With r2SCAN, we obtain for rhombohedral perovskite lanthanum manganese oxide a net magnetic moment μ of 0.80 μB/atom. Calculations on lithium zirconium nitride (Li$_{2}$ZrN$_{2}$) in P$\bar{3}$m1, trigonal with r2SCAN yield an electron effective mass for density of states calculations of 2.80 m₀, a minimum directional electron effective mass of 0.58 m₀, a heaviest principal electron mass of 5.12 m₀, an interband spacing to the next-higher band at the electron band edge of 3.15 eV, a hole density-of-states effective mass of 1.41 m₀ and a smallest principal effective mass of holes of 0.44 m₀. With r²SCAN+rVV10, we obtain for caesium hexafluorohafnate (Cs$_{2}$HfF$_{6}$) in P$\bar{3}$m1, trigonal a net magnetic moment μ of 0.00 μB/atom. With r2SCAN, we obtain for CsGa$_{7}$ in R$\bar{3}$m, rhombohedral a transport spin polarization (negative if minority spins dominate) of 0.0 %, a smallest principal plasma frequency of 0.96 eV, a largest principal plasma frequency of 3.04 eV, a bulk resistivity times mean free path, ρ$_{0λ}$ of 49.6 10⁻¹⁶ Ω m², a ρ$_{0λ}$ along the optimal transport axis of 35.9 10⁻¹⁶ Ω m² and a worst-axis ρλ product of 213.2 10⁻¹⁶ Ω m². Calculations on Pd15P2 in R-3 with r2SCAN yield an atomic volume of 14.9 Å³/atom. When Pd15P2 (R-3) is measured, the volume is 14.65 Å³/atom (diffraction). Calculations on Mg$_{2}$MnNSb in P4/mmm, tetragonal with r2SCAN yield a formation energy of -0.61 eV per atom. Calculations on Br$_{3}$HgRb in R$\bar{3}$c, rhombohedral with HSE06 yield a theoretical bandgap of 0.57 eV. Calculations on AuInTi$_{6}$ in Pm$\bar{3}$, cubic with PBEsol yield a formation energy of -0.28 eV per atom. With r2SCAN, we obtain for MgPt2Cd in P4/mmm a net magnetic moment μ of 0.00 μB/atom. Calculations on B$_{2}$FHO$_{4}$Pb in P1, triclinic with r²SCAN+rVV10 yield a calculated density of 5.98 g/cm³, a decomposition energy (negative if stable) of 37 meV per atom and an E$_{coh}$ per atom of 5.60 eV per atom. Calculations on Al$_{2}$CoLi in Fm$\bar{3}$m, cubic with PBEsol yield an atomic volume of 12.2 Å³/atom. Calculations on hexagonal lanthanum tribromide in P6$_{3}$/m, hexagonal with r²SCAN+rVV10 yield a theoretical bandgap of 3.60 eV. Experiment gives LaBr3 (P63/m) an optical gap of 5.4 eV (10 K, synchrotron luminescence excitation spectra). With HSE06, we obtain for kesterite-type CZGeSe a theoretical E$_{g}$ (direct) of 1.05 eV. In the lab, Cu2ZnGeSe4 (I-4) shows a band gap of 1.38 eV (powder, diffuse reflectance). With r2SCAN, we obtain for CuRb$_{3}$Se$_{4}$Ti in P2/c, monoclinic a net magnetic moment μ of 0.00 μB/atom. Calculations on bismuth antimonide (BiSb) in Amm2, orthorhombic with r2SCAN yield a solar absorption efficiency of a flat surface of 25 %, a localised surface plasmon Q factor (−ε$_{1}$/ε$_{2}$) for 633 nm light of 0.97, a spectral reflectance at 633 nm of 76 % and a reflectance difference between polarizations at 633 nm of 20 points. With PBEsol, we obtain for Cu$_{2}$Te$_{12}$Zr$_{5}$ in P$\bar{3}$m1, trigonal a calculated density of 6.58 g/cm³ and an electronic density of states at the Fermi level N(E$_{F}$) of 0.36 per eV per atom.